Computed values

crystal; space group; system; method; remark; calculated band gap [eV]; observed
tetragonal BaGaAlSe4; P4/nbm; -; DFT-HSE06; -; 2.86; -
pyrite-type lead(IV) oxide; Pa-3; shear strain of +1.5% between the [110] and [001] directions; DFT-PBEsol; -; 0.00; unstrained PbO2 (β, P42/mnm): optical gap 1.7 eV
trigonal SrCd2F6; P-31m; -; DFT-PBEsol; -; 3.96; -
orthorhombic TaNbMo; Imma; -; HSEsol; -; 0.00; -
SnPo; F-43m; -; DFT-r2SCAN; -; 0.00; -
rhombohedral HfZrVN2; R3m; -; r2SCAN+SOC; -; 0.00; -
hexagonal NbIrCo; P6_3/mmc; -; MS-PBEl; -; 0.00; -
cubic barium calcium tungsten oxide (Ba2CaWO6); Fm-3m; -; DFT-r2SCAN; -; 3.27; Ba2CaWO6 (I4/m): band gap 3.6 eV (powder, diffuse reflectance)
Pb2TiNbO6; P4/mmm; +1% biaxial strain in the (001) plane; DFT-HSE06; -; 0.00; -
rhombohedral VSn2S3Se3; R3; -1.2% biaxial strain parallel to (0001); HSE06+D3(BJ); -; 0.00; -
rhombohedral In3Al5P6Bi2; R3m; -; r2SCAN+rVV10; -; 0.00; -
orthorhombic ScSbO4; Cmmm; ε_[010] = +0.8%, uniaxial; DFT-PBEsol; -; 1.55; -
monoclinic MgVPO2F8; Cm; -; GW (G0W0@r2SCAN); -; 6.81; -
Ba2C2Te; C2/m; -; DFT-HSE06; -; 2.33; -
monoclinic Sc3BiSeTe5; Cm; -2% biaxial strain parallel to (100); DFT-HSE06; -; 1.23; -
MgRh3In2; P-3m1; -; DFT-HSE06; -; 0.00; -
gamma′-GaSe; R-3m; at 3 GPa; rev-vdW-DF2; -; 0.60; GaSe (phase not stated) at ambient pressure: band gap 2.13 eV (0 K)
tetragonal ZrNbAl; I4/mmm; -; DFT-HSE06; -; 0.00; -
tetragonal Ca2ZrTiN4; P4mm; -; HSE03; -; 1.93; -
W2CrSe4Te2; P3m1; -3.6% uniaxial strain along [0001], other dimensions held; HSEsol; "not the ground state; doubtful"; 1.15; -
In2BiSbO8; Immm; -; LDA (VWN); -; 0.00; -
Hf2Cr3Mn; R-3m; +3.6% uniaxial strain along [11-20], other dimensions held; DFT-HSE06; -; 0.00; -
Zn2CoSn; P63/mmc; -; DFT (LDA); -; 0.00; -
monoclinic Sn2PbSiO8; C2/m; lattice parameters set to Sn2GeSiO8 values; mBJ; -; 2.94; -